First-principles data

hexagonal PdTiGe in P-6m2, (11-20) face, 8.5-Å-thick slab / DFT-LDA / D(E) averaged from about 0.2 eV below to about 0.2 eV above E_F: 0.891 states/eV per atom
Hf2PdGe2 in P4/mbm, (100) surface, 6.5 Å film / DFT-LDA / D(E) averaged from about 0.2 eV below to about 0.2 eV above E_F: 0.494 states/eV per atom
tetragonal AlFe₂B₂ in P4/mbm / HSE06 hybrid DFT / D(E) averaged from about 0.2 eV below to about 0.2 eV above E_F: 0.112 states/eV per atom / spin polarization near the Fermi level: 15.87 % / maximum spin magnetic moment on a single atom: 1.746 μ_B [experiment: AlFe2B2 (orthorhombic AlFe2B2 type, Cmmm): ordered moment 1.4 μB (for Fe, neutron powder diffraction)]
Ni₃IrB₂, (100) film, ~11 Å thick ({111} of the parent cubic lattice), outermost Ir replaced by Pd / GGA-PBEsol / D(E) averaged from about 0.2 eV below to about 0.2 eV above E_F: 0.417 states/eV per atom
tetragonal Ir₂SrGe₂ in I4/mmm, (100) face, 4.2-Å-thick slab / r2SCAN+SOC (remark: doubtful) / D(E) averaged from about 0.2 eV below to about 0.2 eV above E_F: 0.564 states/eV per atom
monoclinic ZnCaBa in C2/m / r2SCAN+SOC / D(E) averaged from about 0.2 eV below to about 0.2 eV above E_F: 1.128 states/eV per atom
Pt₅Rh₄, (110) film, ~12 Å thick ({100} of the parent cubic lattice), outermost Pt replaced by Ni / HSE06 hybrid DFT / D(E) averaged from about 0.2 eV below to about 0.2 eV above E_F: 0.437 states/eV per atom / spin polarization near the Fermi level: -37.66 % / maximum spin magnetic moment on a single atom: 1.415 μ_B
CaFeC in P4/nmm / optB86b-vdW / D(E) averaged from about 0.2 eV below to about 0.2 eV above E_F: 0.585 states/eV per atom